Calculated properties

HgTe (space group F-43m) by HSE06+D3 -> lattice parameter a 6.448 Å; vs experiment: a = 6.453 Å (zincblende, 300 K)
Ta3N5 (space group Cmcm) by PBE+D3 -> lattice parameter a 3.885 Å, lattice parameter b 10.250 Å, c-axis length 10.276 Å; vs experiment: a = 3.886, b = 10.212, c = 10.262 Å (diffraction, on the paper's own axes)